## TaSnS4, sheet
PBEsol results
unit cell dimension a: 3.499 Å
cell parameter along the b axis: 6.427 Å
average distance from each atom to its closest neighbor: 2.479 Å
thickness t measured between outermost atomic centres: 2.880 Å
shortest S–X distance (X in the first shell): 2.448 Å
longest S bond length in the first coordination shell: 2.629 Å

## orthorhombic SnGe3SSe3 (Pmm2), at 4 GPa
PBEsol results
unit cell dimension a: 3.877 Å
cell parameter along the b axis: 5.532 Å
cell parameter along the c axis: 7.827 Å
crystallographic density D_x: 5.991 g/cm³
average distance from each atom to its closest neighbor: 2.674 Å
shortest Se–X distance (X in the first shell): 2.647 Å

## Hf5CuSn3 (P63/mcm)
PBEsol results
unit cell dimension a: 8.485 Å
cell parameter along the c axis: 5.751 Å
crystallographic density D_x: 12.15 g/cm³
average distance from each atom to its closest neighbor: 2.785 Å
shortest Hf–X distance (X in the first shell): 2.651 Å
longest Hf bond length in the first coordination shell: 3.064 Å
lab value: a = 8.51 Å (X-ray powder diffraction)

## triclinic Sn3SeO6 (P-1), +1.6% biaxial strain in the (001) plane
rev-vdW-DF2 results
unit cell dimension a: 5.706 Å
cell parameter along the b axis: 7.351 Å
cell parameter along the c axis: 8.079 Å
crystallographic density D_x: 5.299 g/cm³
average distance from each atom to its closest neighbor: 1.939 Å
shortest Sn–X distance (X in the first shell): 2.164 Å

## orthorhombic Ba3Mn4Hg6In (Immm)
PBE results
unit cell dimension a: 4.812 Å
cell parameter along the b axis: 11.12 Å
cell parameter along the c axis: 14.18 Å

## monoclinic GeSi5N8 (Pm), +1.5% biaxial strain in the (010) plane
PBEsol results
unit cell dimension a: 7.792 Å
cell parameter along the b axis: 2.921 Å
cell parameter along the c axis: 7.819 Å
crystallographic density D_x: 3.494 g/cm³
average distance from each atom to its closest neighbor: 1.756 Å
shortest Ge–X distance (X in the first shell): 1.810 Å

## tetragonal Ti7C3N4 (I4mm), at 1.5 GPa
PBEsol results
unit cell dimension a: 2.994 Å
cell parameter along the c axis: 29.69 Å
crystallographic density D_x: 5.332 g/cm³
average distance from each atom to its closest neighbor: 2.106 Å
shortest N–X distance (X in the first shell): 2.089 Å
longest N bond length in the first coordination shell: 2.139 Å

## β-NaFeO2-type zinc germanium dinitride, +2.4% biaxial strain in the (001) plane
PBE results
unit cell dimension a: 5.643 Å
cell parameter along the b axis: 6.651 Å
cell parameter along the c axis: 5.192 Å
crystallographic density D_x: 5.659 g/cm³
average distance from each atom to its closest neighbor: 1.941 Å
shortest Zn–X distance (X in the first shell): 2.073 Å
lab value: ZnGeN2 (Pna21): a = 5.467, b = 6.446, c = 5.191 Å (powder XRD, on the paper's own axes)